Computed values

We ran HSE06@PBE on InS (space group Pnnm) and found that its theoretical E$_{g}$^dir is 2.372 eV. In experiments on it, the smallest direct gap is 2.58 eV (orthorhombic, single crystal, 10 K, optical absorption).
We ran r2SCAN on 2H-zinc(II) sulfide (under biaxial strain of -1% in the (0001) plane) and found that its theoretical E$_{g}$^dir is 2.805 eV. Experiment gives unstrained ZnS (2H, P63mc) a band gap of 3.91 eV (2 K, gap at Gamma).
We ran PBE0@PBE on GeO$_{8}$Si$_{2}$Zr (space group P2/m) (under biaxial strain of -1% in the (100) plane) and found that its theoretical E$_{g}$^dir is 4.137 eV.
We ran HSE06@PBE on InGa3O6 (space group Cm) (-1.6% biaxial strain in the (100) plane) and found that its theoretical E$_{g}$^dir is 3.539 eV. Measurements on In0.5Ga1.5O3 (alloy, monoclinic beta-Ga2O3 type (dominant), C2/m) find a band gap of 4.55 eV (film).
We ran r2SCAN on Br$_{2}$CsISn perovskite (space group P4/mmm) (uniaxial strain ∥ [110]: +1%) and found that its theoretical E$_{g}$^dir is 0.502 eV. In the lab, unstrained Br2CsISn (alloy, Pm-3m) shows a band gap of 1.65 eV (optical absorption onset).
When a two-dimensional crystal of SnSe$_{2}$ (tin(IV) selenide) (-1.2% equibiaxial in-plane strain) is calculated with revPBE, the theoretical E$_{g}$^dir is 1.145 eV.
We ran RPBE on GeHfO$_{3}$ (space group I4/m) (0.5 GPa) and found that its theoretical E$_{g}$^dir is 2.224 eV.
We ran HSE06 on ordered Ga$_{0.25}$Al$_{0.75}$N (space group P$\bar{4}$3m) and found that its theoretical E$_{g}$^dir is 4.643 eV. Experiment gives Ga0.25Al0.75N (alloy, P63mc) a band gap of 5.2 eV (film, doped, 295 K, photoluminescence).
When AlF3 (space group Pm-3m) is calculated with HSE06, the theoretical E$_{g}$^dir is 10.77 eV. In the lab, AlF3 (R-3c) shows a band gap of 11.0 eV (approximate value).
We ran PBE+D3(BJ) on wurtzite cuprous bromide and found that its theoretical E$_{g}$^dir is 0.531 eV. Experimentally, CuBr (F-43m) has a band gap of 2.94 eV (298 K).
We ran GW (G₀W₀@PBE) on AlBN$_{2}$ (space group P3m1) and found that its theoretical E$_{g}$^dir is 6.572 eV.
When a sheet of Ti4SSe7 (on the lattice of Sn4SSe7) is calculated with HSE06, the theoretical E$_{g}$^dir is 1.195 eV.
When edgarbaileyite (Hg$_{6}$O$_{7}$Si$_{2}$) (uniaxial strain ∥ [010]: -1%) is calculated with PBEsol, the theoretical E$_{g}$^dir is 1.746 eV.
When HgNa$_{2}$O$_{2}$ (space group I4/mmm) is calculated with GW (G₀W₀@PBEsol), the theoretical E$_{g}$^dir is 3.628 eV.
We ran PBEsol on AlAs$_{4}$GaIn$_{2}$ (space group Pmm2) and found that its theoretical E$_{g}$^dir is 0.234 eV.
We ran PBEsol+D3(BJ) on Al$_{4}$AsP$_{2}$Sb (space group Amm2) and found that its theoretical E$_{g}$^dir is 0.522 eV.